First-principles data

| crystal | symmetry | case | method | result | expt. |
|---|---|---|---|---|---|
| ordered Mg0.5Zn0.5O | P4/mmm, #123 | (110) facet, 6.4 Å film | SevenNet-0 (machine-learned potential) | surface formation energy 0.74 J m-2 | - |
| hexagonal CdTe | - | (10-10) facet, 15.9 Å film | PBEsol | mean nearest-neighbour (NN) spacing 2.779 angstrom; film thickness measured between the outermost atomic centers 13.78 angstrom; shortest interatomic contact 2.702 angstrom | - |
| PdNiSi4 | R-3m, #166 | neutral Pd self-interstitial, 24-atom cell | PBEsol | density of states within about 0.4 eV of the Fermi energy 0.349 states/eV per atom | - |
| gamma-TiAl | - | (110) facet, 6.0 Å film | SevenNet-l3i5 (machine-learned potential) | surface formation energy 1.51 J m-2 | - |
| BiSbSTe2 | R3m, #160 | - | PET-MAD-S 1.6+D3(BJ) (machine-learned potential) | V/N 30.6 Å³ per atom | - |
| ordered CdS0.8Se0.2 | R3m, #160 | - | PW91 | calculated bandgap 0.92 eV | - |
| alpha-GeSe | Pnma | sheet, 1 layer | LDA | CBM depth below vacuum 3.70 eV | GeSe (Pnma): electron affinity 4.27 eV (ionisation energy less the band gap) |
| LiSbTe2 | P-421m | (100) surface, 3.7 Å film | HSE06 | calculated bandgap 0.00 eV | - |